- La2Ni4InSi3 [P-4m2, #115], under uniaxial strain of -1.5% in the [100] direction: BEEF-vdW density of states within about 0.2 eV of the Fermi level 0.710 states/eV per atom, energy relative to the unstrained cell 1.562 meV/atom, uniaxial stress, positive in tension -1.666 GPa
- Si5CSn4 [R3m], at 6 GPa: HSE06 density of states within about 0.2 eV of the Fermi level 0.026 states/eV per atom
- L12 Pt3Ag, under uniaxial strain of -1% in the [110] direction: r2SCAN (remark: doubtful) density of states within about 0.2 eV of the Fermi level 0.885 states/eV per atom
- MnFe4Al3 [P4/mmm, #123], under uniaxial strain of +1% in the [001] direction: PBEsol (remark: doubtful: the run may have ended in a false, metastable or unconverged electronic or spin state) density of states within about 0.2 eV of the Fermi level 1.108 states/eV per atom, spin polarisation near the Fermi level 18.15 %, magnetocrystalline anisotropy (positive for an easy axis) 0.007 meV/atom, magnetocrystalline anisotropy per volume (positive for an easy axis) 0.093 MJ/m³, orbital moment of the most magnetic element 0.016 μB
- TiMoCo4Ag2 [P-4m2]: LDA density of states within about 0.2 eV of the Fermi level 0.518 states/eV per atom
- PdCuSn4 [P4/mmm, #123]: LDA density of states within about 0.2 eV of the Fermi level 0.362 states/eV per atom
- MoMnSe4 [C2/m], on the lattice of CrMnSe4: rev-vdW-DF2 density of states within about 0.2 eV of the Fermi level 0.712 states/eV per atom, spin polarisation near the Fermi level -15.84 %, largest spin moment on one atom 2.807 μB
- Nb2CSe2 [R-3m], +1% biaxial strain in the (0001) plane: r²SCAN+D3(BJ) (remark: doubtful: the average over energy may be far from the value at the Fermi level itself, and can even change the other way) density of states within about 0.2 eV of the Fermi level 0.230 states/eV per atom
- RhNiCu3Al5 [P4mm, #99], +2% equibiaxial strain in (100), other strain components zero: r²SCAN+SOC density of states within about 0.2 eV of the Fermi level 0.304 states/eV per atom
- TaCo2Al3 [P4/mmm, #123]: LDA density of states within about 0.2 eV of the Fermi level 0.501 states/eV per atom
- Ta3Pt3Cu4 [P3m1], on the lattice of Ta3Co3Cu4: r²SCAN-L density of states within about 0.2 eV of the Fermi level 0.541 states/eV per atom
- NbMn2Fe [P4/mmm, #123], lattice fixed to that of NbRu2Fe: PBEsol density of states within about 0.2 eV of the Fermi level 1.428 states/eV per atom, mean Fermi velocity 2.388 10⁵ m/s, spin polarisation near the Fermi level 9.24 %, largest spin moment on one atom 2.295 μB, magnetocrystalline anisotropy per volume (positive for an easy axis) -0.061 MJ/m³, orbital moment of the most magnetic element 0.058 μB
- Ru3Ge [Fm-3m, #225]: r2SCAN density of states within about 0.2 eV of the Fermi level 0.945 states/eV per atom, mean Fermi velocity 2.627 10⁵ m/s, spin polarisation near the Fermi level 25.62 %, largest spin moment on one atom 1.737 μB
- BaSrTiRuO6 [F-43m, #216]: PBEsol density of states within about 0.2 eV of the Fermi level 0.284 states/eV per atom, spin polarisation near the Fermi level -47.60 %, largest spin moment on one atom 1.128 μB
- dizirconium silicide [P-62m, #189]: LDA (VWN) density of states within about 0.2 eV of the Fermi level 0.806 states/eV per atom
- Ti3Co2Au3 [P-62m]: r²SCAN-L density of states within about 0.2 eV of the Fermi level 0.736 states/eV per atom
- Zr2BN [Cmcm]: PBEsol density of states within about 0.2 eV of the Fermi level 0.283 states/eV per atom, shear modulus (Hill average) 132.8 GPa, Young's modulus (Hill average) 330.7 GPa, Poisson's ratio (Hill average) 0.245, longitudinal speed of sound in a polycrystal 7.589 km/s, transverse speed of sound in a polycrystal 4.408 km/s
- Ti2FeIr2CoAl2 [P-4m2]: PBEsol density of states within about 0.2 eV of the Fermi level 0.333 states/eV per atom, spin polarisation near the Fermi level 14.38 %, largest spin moment on one atom 0.942 μB
- TbPt4Au [F-43m, #216], lattice fixed to that of TbNi4Au: PBEsol density of states within about 0.2 eV of the Fermi level 1.421 states/eV per atom, spin polarisation near the Fermi level -75.42 %, largest spin moment on one atom 5.910 μB
- Hf6SnBi2 [P-62m]: HISS density of states within about 0.2 eV of the Fermi level 0.274 states/eV per atom
- HfAu5 [Cmmm, #65]: PBEsol density of states within about 0.2 eV of the Fermi level 0.453 states/eV per atom, shear modulus (Hill average) 34.22 GPa, Young's modulus (Hill average) 96.12 GPa, Poisson's ratio (Hill average) 0.404, longitudinal speed of sound in a polycrystal 3.410 km/s, transverse speed of sound in a polycrystal 1.366 km/s
- L10 CoPt [P4/mmm], +0.5% uniaxial strain along [001]: PBEsol+SOC density of states within about 0.2 eV of the Fermi level 1.125 states/eV per atom, largest spin moment on one atom 1.774 μB, largest orbital moment on one atom, in size 0.091 μB; vs experiment: CoPt (P4/mmm): ordered moment 1.7 μB (for Co, on a powder)
- Co2Pd2Fe [I4mm]: PBEsol density of states within about 0.2 eV of the Fermi level 0.831 states/eV per atom, spin polarisation near the Fermi level -58.66 %, shear modulus (Hill average) 82.34 GPa, Young's modulus (Hill average) 218.7 GPa, elastic constant C11 346.4 GPa, elastic constant C12 100.6 GPa
- Ti5Al3 [Cmmm, #65]: PBEsol density of states within about 0.2 eV of the Fermi level 0.862 states/eV per atom, shear modulus (Hill average) 67.48 GPa, Young's modulus (Hill average) 169.9 GPa, Poisson's ratio (Hill average) 0.259, longitudinal speed of sound in a polycrystal 7.059 km/s, transverse speed of sound in a polycrystal 4.026 km/s